{"compound": "trigonal Ga3AlPAs3", "space_group": "P3m1, no. 156", "method": "DFT-PBEsol", "GH [GPa]": 43.24, "Hill-averaged Young's modulus [GPa]": 108.4, "elastic constant C11 [GPa]": 136.7, "elastic constant C12 [GPa]": 47.66, "elastic constant C13 [GPa]": 32.57}
{"compound": "hexagonal Bi2Si3O9", "space_group": "P6_3/m, no. 176", "system": "-1.5% (10-10) biaxial strain", "method": "DFT-PBEsol", "directional harmonic mean hole mass ⟨1/mh*⟩⁻¹ [m₀]": 1.723, "energy relative to the unstrained structure [meV atom⁻¹]": 3.088, "average of the two in-plane principal stresses (tension taken as positive) [GPa]": -2.103}
{"compound": "rhombohedral magnesium scandium sulfide (MgScS2)", "space_group": "R-3m, no. 166", "method": "SCAN", "formation energy [eV/atom]": -1.8}
{"compound": "hexagonal HfZrCu2Ga2 intermetallic", "space_group": "P-6m2, no. 187", "system": "P-6m2-ordered, unlike-pair fraction 25%", "method": "PET-OMAD-S (machine-learned potential)", "volume [Å^3/atom]": 16}
{"compound": "Nb2Ru3IrCo2", "space_group": "Pmm2", "method": "BEEF-vdW", "volume [Å^3/atom]": 14}
{"compound": "tetragonal MnCu7 intermetallic", "space_group": "I4/mmm, no. 139", "method": "MACE-MPA-0 (machine-learned potential)", "volume [Å^3/atom]": 12}
{"compound": "NiTa2O6", "space_group": "P42/mnm", "method": "DFT-HSE06", "calculated bandgap [eV]": 4.2}
{"compound": "tetragonal scandium manganese carbide (ScMnC2)", "space_group": "P4/nmm, no. 129", "method": "DFT-PBEsol", "bulk modulus K [GPa]": 204}
{"compound": "tetragonal Ge", "space_group": "P4_32_12, no. 96", "system": "-1.5% (100) biaxial strain", "method": "TASK", "median optical transition energy [eV]": 3.152}
{"compound": "Sc3ZnO", "space_group": "Cmcm", "method": "DFT-HSE06", "volume [Å^3/atom]": 17}
{"compound": "cubic FeIrCuZn intermetallic", "space_group": "F-43m, no. 216", "method": "v2-sregTM", "magnetization M [μB/atom]": 0.8}
{"compound": "rhombohedral Zn6SnSSe6", "space_group": "R3m, no. 160", "method": "TM", "remark": "doubtful: it includes the strain energy of another functional's geometry", "formation energy [eV/atom]": -0.4}
{"compound": "BaTiS4", "space_group": "C2/c", "system": "+2% biaxial strain in the (100) plane", "method": "DFT-r2SCAN", "energy relative to the unstrained structure [meV atom⁻¹]": 5.009, "average of the two in-plane principal stresses (tension taken as positive) [GPa]": 1.487}
{"compound": "tetragonal Ti2Co5NiAl4 intermetallic", "space_group": "I4/mmm, no. 139", "system": "uniaxially strained by +0.5% along [001]", "method": "DFT-HSE06", "mean density of states in a window of roughly ±0.4 eV centred on EF [states/eV per atom]": 0.446, "energy relative to the unstrained structure [meV atom⁻¹]": 0.285, "uniaxial stress σ (positive in tension) [GPa]": 1.210}
{"compound": "tetragonal TiV5Cr2 intermetallic", "space_group": "I4/mmm, no. 139", "method": "DFT (LDA)", "volume [Å^3/atom]": 12}
{"compound": "hexagonal HfCuPb intermetallic", "space_group": "P6_3/mmc, no. 194", "system": "constrained to the HfCuSn lattice", "method": "DFT-PBEsol", "mean density of states in a window of roughly ±0.2 eV centred on EF [states/eV per atom]": 0.332}
{"compound": "CrSCl", "space_group": "Pmmn", "system": "-0.5% biaxial strain in the (001) plane", "method": "DFT-HSE06", "remark": "doubtful", "calculated bandgap [eV]": 1.7}
{"compound": "Sc4P3S", "space_group": "Cmmm", "system": "-1.6% biaxial strain in the (100) plane", "method": "DFT-PBEsol", "volume [Å^3/atom]": 17}
{"compound": "6R-TaS2", "space_group": "R3m, no. 160", "system": "uniaxially strained by -2.4% along [1-100]", "method": "rev-vdW-DF2", "mean density of states in a window of roughly ±0.2 eV centred on EF [states/eV per atom]": 0.563, "energy relative to the unstrained structure [meV atom⁻¹]": 6.466, "uniaxial stress σ (positive in tension) [GPa]": -4.426}
{"compound": "rhombohedral Ti2CoAl3 intermetallic", "space_group": "R-3m, no. 166", "method": "SevenNet-l3i5 (machine-learned potential)", "lowest Γ-point phonon frequency excluding acoustic modes (imaginary reported as negative) [1/cm]": 59.93}
{"compound": "Mg2AgGaTe3Se", "space_group": "Cm", "method": "MN12-SX", "calculated direct band gap [eV]": 2.195}
{"compound": "tetragonal BaSr2AlO4F", "space_group": "I4/mcm, no. 140", "method": "HSE06+BSE", "lowest direct exciton binding energy [eV]": 0.707, "589 nm refractive index with excitonic contributions included": 1.903}
{"compound": "cubic copper gold telluride (Cu3AuTe2)", "space_group": "I4_132, no. 214", "method": "r2SCAN+D3(BJ)", "mean density of states in a window of roughly ±0.4 eV centred on EF [states/eV per atom]": 0.226}
{"compound": "trigonal gallium aluminum sulfide (Ga7AlS8)", "space_group": "P3m1, no. 156", "system": "-1% (0001) biaxial strain", "method": "HSE06+D3", "lattice parameter along the a axis [Å]": 3.542, "cell parameter along the c axis [Å]": 31.92, "calculated density [g cm⁻³]": 3.695, "nearest-neighbor distance averaged over all atoms [Å]": 2.313, "minimum first-shell coordination distance d_min of Al [Å]": 2.296, "distance from Al to its farthest first-shell neighbor [Å]": 2.505}
{"compound": "m-HfO2", "system": "applied [010]–[001] shear of +3%", "method": "DFT-HSE06", "electron effective mass [m₀]": 1.37}
{"compound": "monoclinic In8AsP3Sb4", "space_group": "C2, no. 5", "method": "DFT-HSE06", "calculated direct band gap [eV]": 0.593}
{"compound": "tetragonal MnFe2Ni intermetallic", "space_group": "P4/mmm, no. 123", "system": "+1.6% biaxial strain parallel to (001), zero out-of-plane strain", "method": "DFT-r2SCAN", "mean density of states in a window of roughly ±0.2 eV centred on EF [states/eV per atom]": 0.696, "average electron speed at the Fermi level [10⁵ m/s]": 3.292, "spin polarisation of the electronic states near the Fermi level [%]": -57.65, "highest spin moment of any atom [Bohr magnetons]": 3.556}
{"compound": "trigonal ZnPbTeO6", "space_group": "P312, no. 149", "method": "DFT-r2SCAN", "calculated density [g cm⁻³]": 7.646, "nearest-neighbor distance averaged over all atoms [Å]": 1.977, "lattice parameter along the a axis [Å]": 5.195, "cell parameter along the c axis [Å]": 4.611, "average Zn-site bond length (6 nearest neighbors) [Å]": 2.057}
{"compound": "tetragonal TaTiMoPd intermetallic", "space_group": "P4mm, no. 99", "system": "applied [100]–[001] shear of +4.5%", "method": "PET-MAD-S 1.6 (machine-learned potential)", "energy relative to the unstrained structure [meV atom⁻¹]": 6.455, "shearing stress (τ) [GPa]": 2.777}
{"compound": "tetragonal Cu8Sn intermetallic", "space_group": "I4/mmm, no. 139", "method": "DFT-HSE06", "volume [Å^3/atom]": 13}
{"compound": "monoclinic Ga4SbAs3", "space_group": "Cm, no. 8", "system": "uniaxially strained by +1.5% along [001]", "method": "DFT-PBEsol", "volume [Å^3/atom]": 24}
{"compound": "anatase (TiO2)", "system": "applied [001]–[100] shear of +1.12%", "expt.": "unstrained TiO2 (anatase, I41/amd): band gap = 3.2 eV", "method": "DFT-HSE06", "calculated bandgap [eV]": 3.7}